HSE gives Na2ZnSiSe4 (space group I-42m) a calculated energy band gap of 3.05 eV.
GGA-PBEsol predicts that monoclinic La3YSe8 (space group #8) has an average distance from La to its 8 nearest neighbors of 3.067 Å and an average distance from Y to its 8 nearest neighbors of 2.997 Å.
HSE12s predicts that orthorhombic Ti3LiAl2 (space group #65) has a wavenumber of the lowest-lying optical phonon at the Brillouin zone centre (negative if imaginary) of 191.3 1/cm.
PET-MAD-S 1.6 (machine-learned potential) predicts that tetragonal CsMg4P2As (space group #123) has a single-crystal elastic constant C44 of 10.77 GPa, a Poisson's ratio (Voigt–Reuss–Hill average) of 0.221, a longitudinal sound speed in the polycrystalline material of 4.468 km s⁻¹, a speed of sound (shear waves, polycrystal) of 2.674 km s⁻¹ and a Debye temperature from elastic wave velocities of 297.6 K.
rev-vdW-DF2 predicts that rhombohedral Te2Se (space group #160) (biaxial ε∥ = +2.4%, (0001) plane) has a calculated smallest direct gap of 0.575 eV.
r²SCAN predicts that monoclinic Cd2Sn2AsSb3 (space group #5) has a wavenumber of the lowest-lying optical phonon at the Brillouin zone centre (negative if imaginary) of 36.34 1/cm.
GGA-PBEsol predicts that tetragonal TiCoNiAl3 (space group #139) has a total magnetic moment per atom of 0.08 μB per atom.
DFT-LDA predicts that orthorhombic Sc3Ir3Co3Al2In (space group #44) has a mean density of states in a window of roughly ±0.4 eV centred on EF of 0.367 states/eV per atom.
HISS gives TaCu3 (space group Fm-3m) a calculated energy band gap of 0.00 eV.
r²SCAN gives cubic TiFe2Sn (space group #225) (at the lattice parameters of TiRu2Sn) (remark: doubtful) a mean NN distance of 2.707 Å and an avg. NN distance at the Fe site (8 neighbors) of 2.707 Å.
PET-MAD-S 1.6 (machine-learned potential) gives Ti2BiAs3 (space group Fmm2) a largest normal-mode wavenumber at the simulation cell's Brillouin-zone center of 303.8 1/cm.
GGA-PBEsol gives α-quartz GeO2 (space group P3121) (+3% biaxial strain in the (0001) plane, other dimensions held) an εs of 6.2. Measurements on unstrained GeO2 (P42/mnm) find a static permittivity of 14.5 (single crystal, in the basal plane, infrared reflectance).
TM gives tetragonal NbAu4 (space group #87) (-2.4% strain along the [001] axis, no transverse cell relaxation) a mean density of states in a window of roughly ±0.2 eV centred on EF of 0.966 states/eV per atom, an E_strain of 7.179 meV per atom and a longitudinal stress in uniaxial tension (+) or compression (−) of -5.508 GPa.
BEEF-vdW predicts that cubic LiTiPdTl (space group #216) has an E_form of -0.20 eV/atom.
optB86b-vdW predicts that orthorhombic Zr3Mg (space group #47) (at the lattice parameters of Zr3Zn) (remark: doubtful) has an average vF of 2.996 10⁵ m/s.
MACE-MPA-0 (machine-learned potential) gives CuPSe (space group Pmn21) a wavenumber of the lowest-lying optical phonon at the Brillouin zone centre (negative if imaginary) of 75.54 1/cm.